Calculated properties

In the lab, unstrained ZnMoO4 (P-1) shows a volume of 14.27 Å³/atom (diffraction). MACE-MPA-0 (machine-learned potential) gives β-ZnMoO₄ (+1.5% uniaxial strain along [001]) a volume of 12 Å³/atom. MS-B86bl gives ZrIrZnIn intermetallic (F-43m) (-1% uniaxial strain along [110]) a volume of 17 Å³/atom. LDA gives the strontium gallium hydride SrGaH₅ (F-43m) a volume of 10 Å³/atom. SG4 gives Ti₄TaCu₃ intermetallic (P4/mmm) a volume of 15 Å³/atom.